a Fe(11-20) slab (P6/mmm) (slab thickness = 3.8 Å) was studied in DFT-r2SCAN, where its magnetic moment per atom equals 2.93 μ_B/atom. Within DFT-r2SCAN, W on the Mo site in MoSnO4 (I41md) (1 out of 4) (remark: not the ground state; doubtful) is found to have an electron spin polarization in an energy window around EF of 94.66 % and a total magnetic moment per cell of 8 μB. Within DFT (LDA), a SnKBr3(1 0 0) slab (Cmcm) (slab thickness = 4.3 Å) is found to have an ionization potential (IP) of 5.52 eV. A neutral As-on-Sb antisite (site 1 of 3) in ordered In0.75Al0.25As0.25Sb0.75 (P3m1) (32-atom simulation cell, with respect to the elemental phases) was studied in MACE-MPA-0 (machine-learned potential), where its defect formation enthalpy ΔHf equals -0.27 eV. Within DFT (LDA), Cu on the Ge site in a sheet of Ge2AlTaO6 (1 out of 6) (remark: doubtful: the moment doesn't fit the electron count, so bands are partly filled on this k-mesh) is found to have a total magnetic moment per cell of 0.894 μB and a maximum local spin moment of 0.378 μB. Within HISS+SOC, a CaLi4Sb2(11-20) slab (R-3m) (slab thickness = 9.3 Å) is found to have a calculated Eg (direct) of 1.673 eV. a TiBaO3(1 1 0) slab (C2/c) (slab thickness = 15.1 Å) was studied in DFT-HSE06, where its ionization potential (IP) equals 6.42 eV. an ordered Sr0.25Ca0.75Cu(11-20) slab (P3m1) (slab thickness = 4.2 Å) was studied in DFT-PBEsol (remark: doubtful), where its E_vac − EF equals 3.06 eV. Li on the Hf site in rock-salt HfC (1 out of 16) was studied in r2SCAN-L, where its density of states within about 0.4 eV of the Fermi energy equals 0.252 states/eV per atom. Bi on the Ge site in α-quartz GeO2 (P3121) (1 out of 9) was studied in HSE12, where its calculated largest eigenvalue gap in the neighborhood of the Fermi level equals 2.317 eV, its calculated energy of the lowest unoccupied state relative to the highest occupied state equals 1.765 eV, its total magnetic moment per cell equals 1 μB and its maximum local spin moment equals 0.246 μB. As measured, undoped GeO2 (hexagonal, quartz type, P3121) has a band gap of 6.6 eV. Within r2SCAN+D3(BJ)-ATM, a neutral vacant F site (site 2 of 8) in Zn3CaF8 (Cm) (calculated in a cell of 36 atoms) is found to have a total magnetic moment per cell of 1 μB and a maximum local spin moment of 0.098 μB. Within DFT-HSE06, monoclinic FeAsO4 (remark: not the ground state) is found to have an atomic volume of 12.7 A^3/atom. In the lab, it shows a volume of 12.36 Å³/atom (diffraction). Ge4Bi3InTe10 (Pm) was studied in OFR2, where its density of states within about 0.4 eV of the Fermi energy equals 0.224 states/eV per atom. Ba substituting for La in K2AcLaS4 (P2/m) (1 in 4) was studied in MS-PBEl (remark: doubtful), where its total magnetic moment per cell equals 0.912 μB. Within DFT-HSE06, Cd2Hg2ZnS5 (Cm) is found to have a ΔHf of -0.60 eV atom⁻¹. Within DFT-PBEsol, the (100) surface of Zr2Zn3 (P4/mbm) (9.7 Å film) is found to have a density of states within about 0.2 eV of the Fermi energy of 0.761 states/eV per atom. Within rSCAN, an Al2O3(0 1 0) slab (P21/c) (slab thickness = 18.0 Å) is found to have a calculated Eg (direct) of 3.869 eV. When bulk Al2O3 (α, R-3c) is measured, the band gap is 8.8 eV (300 K). A neutral Ta vacancy in TaCoAl5 (P4/mmm) (28-atom cell, from the pure elements) was studied in r2SCAN+rVV10, where its defect formation enthalpy ΔHf equals 0.14 eV. ordered VTa0.5Nb0.5O4 (Immm) was studied in SCAN+rVV10 (remark: doubtful: it includes the strain energy of another functional's geometry), where its ΔHf equals -2.92 eV atom⁻¹. A neutral vacant Sc site in Sn2Sc6O (Fm-3m) (36-atom simulation cell, with respect to the elemental phases) was studied in SevenNet-l3i5 (machine-learned potential), where its defect formation enthalpy ΔHf equals 1.04 eV. Within HISS, a neutral Ta-on-Nb antisite (site 1 of 2) in Nb2Ta4C3 (P3m1) (calculated in a cell of 36 atoms) is found to have a density of states within about 0.4 eV of the Fermi energy of 0.214 states/eV per atom. Mn23C6 (Fm-3m) was studied in MACE-MPA-0 (machine-learned potential), where its ΔHf equals -0.18 eV atom⁻¹. Within PET-OMat-S+D3(BJ) (machine-learned potential), Ta2Cr2O11 (R-3m) is found to have an arithmetic mean of the Voigt and Reuss shear moduli of 33.66 GPa, an isotropic Young's modulus in the Voigt–Reuss–Hill (VRH) scheme of 79.06 GPa, an elastic modulus C11 of 162.4 GPa, an elastic modulus C12 of 52.20 GPa, an elastic modulus C13 of 18.84 GPa and an elastic modulus C33 of 22.48 GPa. The neutral O interstitial in PtNbB (Cmcm) (30-atom simulation cell, with respect to the elemental phases) was studied in r2SCAN+rVV10 (remark: doubtful: it includes the strain energy of another functional's geometry), where its defect formation enthalpy ΔHf equals 0.60 eV. Within HISS, a film, in (110) orientation, of Rh2NbCa (thickness t ≈ 9 Å (ordered-cell indices)) is found to have a calculated band gap Eg of 0.00 eV. Within DFT-r2SCAN, MgBeSn2P4 (I-4) is found to have a B0 of 71 GPa. an Al5Ni2Co2Rh(1 0 1) slab (P4/mmm) (slab thickness = 11.2 Å) was studied in DFT-PBEsol, where its surface energy σ equals 2.72 J/m². Within BLYP+D3, Na3LuCl6 (R-3) is found to have a hole effective mass mh* harmonically averaged over directions of 1.136 mₑ. Within r2SCAN+D3(BJ), SnTiS4 (P3m1) is found to have a lattice parameter along the a axis of 3.542 Å and a c-axis lattice parameter of 23.48 Å. Within DFT-PBEsol, a GaCuTi4N2(11-20) slab (P-6m2) (slab thickness = 4.4 Å) is found to have a surface energy σ of 2.31 J/m². Within DFT-r2SCAN, the neutral H interstitial in LuKO2 (P63/mmc) (calculated in a cell of 32 atoms) is found to have a total magnetic moment per cell of 1 μB and a maximum local spin moment of 0.259 μB. A neutral vacant P site in PdSi3P4 (I-42m) (32-atom simulation cell, with respect to the elemental phases) was studied in DFT-HSE06 (remark: doubtful: it includes the strain energy of another functional's geometry), where its defect formation enthalpy ΔHf equals 1.60 eV.